Computed values

## fcc In
GGA-PBE results
bulk modulus: 35 GPa
observed: In (I4/mmm): bulk modulus 41.8 GPa (synchrotron powder X-ray diffraction to 56 GPa)

## orthorhombic Cr₂MoO₉ [Cmmm, orthorhombic]
PET-MAD-S 1.6 (machine-learned potential) results
bulk modulus: 174 GPa

## rocksalt HfN
rev-vdW-DF2 results
bulk modulus: 283 GPa
observed: bulk modulus 306 GPa (rock salt)

## hexagonal Al₃Nb₃N₈ [P6̄, hexagonal]
SevenNet-l3i5 (machine-learned potential) results
bulk modulus: 134 GPa